First-principles data

1. Mg2Rh in No. 139: the learned potential PET-MAD, at DFT's structures formation energy by a learned potential -0.433 eV per atom
2. BaSi in No. 63: the learned potential PET-MAD (at r2SCAN's structures) formation energy by a learned potential -0.552 eV per atom, height above the mixture of other formulas by a learned potential -14 meV per atom, pressure by a learned potential at DFT's cell -0.3 GPa; vs measured: formation enthalpy = -100 kJ/mol, or -0.519 eV per atom (give or take 0.03, by Knudsen effusion)
3. TaCuAl in Amm2: the learned potential PET-MAD (at r2SCAN's structures) formation energy by a learned potential -0.296 eV per atom, height above the mixture of other formulas by a learned potential -4 meV per atom, pressure by a learned potential at DFT's cell -0.4 GPa